First-principles data

FePdCsF5 (Imma, No. 74) | r2SCAN meta-GGA | magnetic moment 0.00 μB/atom
SiC (P63mc, No. 186), +1% equibiaxial strain in (0001) | GFN1-xTB (tight binding) | electron effective mass 0.57 m_e [measured: unstrained SiC (phase not stated): electron mass 0.6 m_e (mean value)]
NbCrN2 (R-3m, No. 166) | DFT (PBEsol) | lattice constant a 3.036 Å | lattice constant c 14.18 Å | density 7.609 g/cm³ | mean distance to the nearest neighbour 2.085 Å
VO2(R) | r2SCAN meta-GGA (remark: doubtful: it includes the strain energy of another functional's geometry) | formation energy -2.63 eV/atom [measured: formation enthalpy -713 kJ/mol, or -2.46 eV/atom (tetragonal)]
HfSi4CGe4 (R3m) | MACE-MPA-0 (machine-learned potential) | volume 19.2 Å³/atom
Co3KF10 (Pma2, No. 28) | PBE+U | lattice constant a 7.575 Å | lattice constant b 6.446 Å | lattice constant c 7.203 Å
KO3Br (R3m, No. 160), under uniaxial strain of +1.6% in the [1-100] direction | DFT (PBE) | calculated band gap 3.89 eV
WNbS3Te (P3m1, No. 156) | LDA (VWN) | density of states within about 0.2 eV of the Fermi level 0.691 states/eV per atom
ZnSnTe2 (R-3m, No. 166), P = 3 GPa | DFT-LDA | volume 24.8 Å³/atom
1T-HfSe2 | GW (G₀W₀@PBE) | calculated band gap 0.96 eV [measured: band gap 1.13 eV]
W2CoC2 (P4/mbm) | DFT (PBE) | lattice constant a 5.277 Å | lattice constant c 3.667 Å
InAgAu2 (Pmm2, No. 25) | PET-OMat-S (machine-learned potential) | volume 19.1 Å³/atom
ordered LuTa0.5Nb0.5O4 (C2, No. 5) | MACE-MPA-0 (machine-learned potential) | volume 12.1 Å³/atom
ordered W0.75Mo0.25SSe (P3m1, No. 156), -2% equibiaxial strain in (0001) | GFN1-xTB (tight binding) | hole mass (harmonic mean over directions) 1.253 m_e | energy relative to the unstrained cell 9.570 meV/atom | mean in-plane stress, positive in tension -4.440 GPa
AlWMo2 (P2/m), +1.6% biaxial strain in the (100) plane, other dimensions held | r2SCAN meta-GGA | density of states within about 0.2 eV of the Fermi level 0.638 states/eV per atom | mean Fermi velocity 4.327 10⁵ m/s | energy relative to the unstrained cell 13.15 meV/atom | mean in-plane stress, positive in tension 8.491 GPa
CdGaAlSe4 (I-4) | SevenNet-0 (machine-learned potential) | bulk modulus 28 GPa
ordered Sc0.5Al0.5N (I41/amd, No. 141), +1.6% equibiaxial strain in (001) | DFT (PBEsol) | strain normal to the (001) plane -0.911 %
WP (P-6m2) | BLYP | volume 15.4 Å³/atom [measured: WP (Pnma): volume 14.39 Å³/atom (diffraction)]
InAu (Fm-3m, No. 225) | DFT (PBE) | bulk modulus 61 GPa
CdZnS2 (P3m1) | Stillinger-Weber (force field) | volume 22.1 Å³/atom
Rb4HgNi3F12 (R-3m) | PBE+U | magnetic moment 0.30 μB/atom
CoZnSiO4 (Imma), -2% biaxial strain in the (100) plane | PET-OMat-S (machine-learned potential) | volume 9.9 Å³/atom
Cd2Au3Pd2Si3 (P2/m, No. 10) | PET-OMat-S (machine-learned potential) | formation energy -0.16 eV/atom
ordered Cd0.4Hg0.4Zn0.2Te (Imm2, No. 44) | PET-OMat-S (machine-learned potential) | volume 35.1 Å³/atom